Q: What does B3LYP give for BeTeO4 (No. 82)?
A: The computed bandgap is 4.68 eV.

Task: estimate the PBEsol+D3(BJ) result for Sn2Si4C5Ge (No. 156).
Answer: computed bandgap 0.00 eV

Q: What does LAK give for TaNbTe8 (P422)?
A: The computed bandgap is 0.00 eV.

Q: What does RPBE give for InAlSb2 (R3m) (-3% uniaxial strain along [0001], other dimensions held)?
A: The computed bandgap is 0.56 eV.

As measured, InN (P63mc) has a band gap of 0.69 eV.
Task: estimate the BLYP result for rock-salt InN (Fm-3m).
Answer: computed bandgap 0.00 eV

Task: estimate the HSE06 result for Pt2S2SeTe (No. 156).
Answer: computed bandgap 0.00 eV

In the lab, unstrained TiH2 (phase not stated) shows a band gap of 0 eV (a metal, no gap).
Q: What does WC give for ε-TiH2 (No. 139) (+1% (110) biaxial strain)?
A: The computed bandgap is 0.00 eV.

As measured, Zn2MgO3 (alloy, P63mc) has a band gap of 3.99 eV (film, optical transmission).
Q: What does PBE give for Zn2MgO3 (No. 36)?
A: The computed bandgap is 1.51 eV.